DFT results

willemite-II Si3N4, under uniaxial strain of +3% in the [001] direction, other dimensions fixed by non-SCC DFTB (tight binding) → strain energy 12.61 meV/atom, uniaxial stress (+ tensile, − compressive) 13.90 GPa
GeSi9 (I-4) by SevenNet-0 (machine-learned potential) → enthalpy of formation 0.00 eV/atom
Fe5B2Ge (I4/mcm) by PET-OMat-S (machine-learned potential) → enthalpy of formation -0.24 eV/atom
TaMoSSe3 (P3m1) by PBE → average DOS within approximately ±0.2 eV of the Fermi level 0.435 states/eV per atom
WMoO6 (P4cc), (001) in-plane biaxial strain of +1% by r2SCAN (remark: doubtful) → conduction-band effective mass 0.26 m_0
Ga2Al2NAs3 (P-4m2) by PBEsol → ρ_calc 4.780 g/cm³, mean nearest-neighbour (NN) spacing 2.269 Å, unit-cell parameter a 3.813 Å, unit-cell parameter c 10.33 Å, average nearest-neighbor distance at the 4-coordinate N site 2.047 Å
Hf3Al3C5 (P63/mmc), 5 GPa by PBEsol → volume per atom 11.5 Å³/atom
rutile RuO2, under uniaxial strain of +1% in the [001] direction, other dimensions fixed by PET-MAD-S 1.6 (machine-learned potential) (remark: without LO-TO splitting) → maximum zone-center phonon frequency (no LO-TO splitting) 694 1/cm [observed: unstrained RuO2 (rutile, P42/mnm): highest zone-centre phonon 716 cm⁻¹ (single crystal, B2g, highest of Raman-active modes only, Raman scattering)]
rock-salt InN (Fm-3m) by LDA → volume per atom 12.4 Å³/atom [observed: InN (P63mc): volume 15.39 Å³/atom (diffraction)]
WAs (I41md) by r2SCAN → volume per atom 16.3 Å³/atom
ZrCl4 (P2/c), -1.2% biaxial strain in the (001) plane by PBE+D3(BJ) → low-frequency dielectric constant 6.3
PbVNAs (P3m1) by PBE → net spin moment 0.27 μ_B/atom
GaAl2N3 (I-4m2) by PET-MAD-S 1.6 (machine-learned potential) → C44 180.4 GPa
TaAg (P4/nmm), on the lattice of ZrAg by PBEsol → calculated band-gap energy 0.00 eV
Hf3TiSe8, nanosheet by PBE (remark: doubtful: the gap is so narrow that the bands may be inverted) → directionally averaged hole effective mass (harmonic mean) 0.151 m_0
HfSnS2Se2 (P2/m) by LDA → wavenumber of the lowest-lying optical phonon at the Brillouin zone centre (negative if imaginary) 45.24 1/cm